Within vdW-DF-C09, S (space group Pm-3m) (uniaxially strained by +1.5% along [111]) (remark: doubtful: the k-mesh, or the interpolation on it, may be too coarse) is found to have a cell volume per atom of 17 Å³ per atom. Experiment gives unstrained S (Fddd) a volume of 25.32 Å³/atom (diffraction). InGaAlAs3 (space group Cm) (-0.5% uniaxial strain along [001]) was studied in SevenNet-l3i5 (machine-learned potential), where its cell volume per atom equals 26 Å³ per atom. Within PET-MAD-S 1.6 (machine-learned potential), TaMo5N6 (space group C2/m) (uniaxially strained by +1.2% along [010]) is found to have a cell volume per atom of 10 Å³ per atom. Au (space group Fm-3m) was studied in DFT (PBE), where its cell volume per atom equals 18 Å³ per atom. Measurements on it find a volume of 16.88 Å³/atom (293 K, diffraction).